| Formula | Space group | Case | Method | Remark | Result | experimental value |
|---|---|---|---|---|---|---|
| tetragonal EuY2O4I | P4/mmm | - | HSE06 | without LO-TO splitting | top optical phonon 551 cm-1 | - |
| hexagonal TaGe | P-6m2 | - | HSE06 | - | volume 17 Å³/atom | - |
| tetragonal VCo3Al2 | P4/mmm | -2.4% uniaxial strain along [001] | PBEsol+DMFT | - | largest lasting moment of a d shell in the paramagnet 0.443 μB; largest instantaneous moment of a d shell 1.883 μB; mass enhancement of the quasiparticles 1.634 | - |
| rhombohedral Mg2ScNbO6 | R3 | - | r2SCAN+D3(BJ) | - | mean electron mass 2.18 m_e | - |
| orthorhombic Mg2AsN3 | Cmc21 | - | LDA | - | mean electron mass 0.29 m_e | - |
| cubic LaZn | Pm-3m | on the lattice of LuZn | r2SCAN+SOC | - | calculated band gap 0.0 eV | unstrained LaZn (B2, Pm-3m): band gap 0 eV (a metal, no gap) |
| Ta2V3 | Fmmm | - | HSE12s | without LO-TO splitting | top optical phonon 289 cm-1 | - |
| monoclinic K3Rh3Te5Se | Cm | - | rev-vdW-DF2 | doubtful: it includes the strain energy of another functional's geometry | energy of formation -0.5 eV/atom | - |
| trigonal In3PSb2 | P3m1 | - | PET-MAD-S 1.6 (machine-learned potential) | - | shear modulus (Hill average) 22.11 GPa; Young's modulus (Hill average) 57.54 GPa; elastic constant C11 80.87 GPa; elastic constant C12 31.81 GPa; elastic constant C13 29.43 GPa; elastic constant C33 91.71 GPa | - |
| monoclinic HfZr5Ga3O3 | Cm | - | r2SCAN | - | mean distance from Hf to its 3 nearest neighbours 2.278 Å; mean distance from Zr to its 3 nearest neighbours 2.327 Å | - |
| N | P-1 | at 2 GPa | QSGW | - | calculated smallest direct gap 13.76 eV | N2 (Pa-3): optical gap 8.5 eV (film, 6 K, VUV absorption) |
| tetragonal AgCu | P4/nmm | - | TM | - | energy of formation 0.1 eV/atom | - |
| ZrSi2C3 | Imm2 | +1.5% uniaxial strain along [010] | PET-OMAD-S (machine-learned potential) | without LO-TO splitting | top optical phonon 769 cm-1 | - |
| hexagonal AgCuMn2O4 | P-6m2 | - | PET-OMat-S (machine-learned potential) | not the ground state; without LO-TO splitting | top optical phonon 613 cm-1 | - |
| tetragonal Ta3Tl | P4/mmm | at 3 GPa | PBEsol | - | lowest optical phonon at the zone centre (negative if imaginary) 111.5 cm⁻¹ | - |
| rhombohedral La2SH4 | R-3m | - | PET-OMat-S+D3(BJ) (machine-learned potential) | - | elastic constant C44 31.91 GPa; Poisson's ratio (Hill average) 0.252; longitudinal speed of sound in a polycrystal 5.053 km/s; transverse speed of sound in a polycrystal 2.909 km/s; elastic Debye temperature 397.6 K | - |
| ZnSiP2 | Cm | - | PET-OMAD-S+D3(BJ) (machine-learned potential) | - | energy of formation -0.2 eV/atom | ZnSiP2 (I-42d): formation enthalpy -123.9 kJ/mol |
| monoclinic W3SiGe5 | C2 | - | r2SCAN | without LO-TO splitting | top optical phonon 354 cm-1 | - |
| cubic BaCaAuSb | F-43m | - | HSE06 | - | calculated smallest direct gap 1.244 eV | - |
| orthorhombic MgCdZn2O4 | Pmm2 | - | HSE06 | - | calculated band gap 2.3 eV | - |
| MgAl5 | P1 | - | PBEsol | - | lattice constant a 2.903 Å; lattice constant b 5.500 Å; lattice constant c 6.948 Å; density 2.566 g/cm³; mean distance to the nearest neighbour 2.825 Å | - |
| hexagonal Ni3In2Ge | P6/mmm | -1.6% biaxial strain in the (11-20) plane | PBEsol | - | lowest optical phonon at the zone centre (negative if imaginary) -37.31 cm⁻¹ | - |
| LaInAlGe2 | P3m1 | - | PBEsol | without LO-TO splitting | top optical phonon 237 cm-1 | - |
| orthorhombic Cu2In4SbPTe4 | C222 | - | PET-OMat-S (machine-learned potential) | without LO-TO splitting | top optical phonon 280 cm-1 | - |